Calculated properties

Crystal	Symmetry	Case	Theory	Volume per atom [Å3/atom]	lab value
kalsilite (KAlSiO4)	P63	-	SevenNet-l3i5 (machine-learned potential)	15	volume = 14.32 Å³/atom (diffraction)
Li2ScTaTe4	P2/m	-	DFT (PBE)	24	-
orthorhombic AlGaNP	Pmm2	-	PET-OMAD-S (machine-learned potential)	15	-
rhombohedral octalithium stannate	R3̄	-	SevenNet-l3i5 (machine-learned potential)	9	volume = 8.77 Å³/atom (diffraction)
monoclinic MoWS₄	Pm	(001) biaxial strain, ε = -1%	PET-OMAD-S+D3(BJ) (machine-learned potential)	16	-
orthorhombic AlGa₂P₃	Imm2	-	PET-OMat-S (machine-learned potential)	21	-
monoclinic In₂Sn₂Ni₃	C2/m	-	PET-OMat-S (machine-learned potential)	18	-
ZrSiSe	P4/nmm	-	r2SCAN meta-GGA	19	volume = 18.30 Å³/atom (diffraction)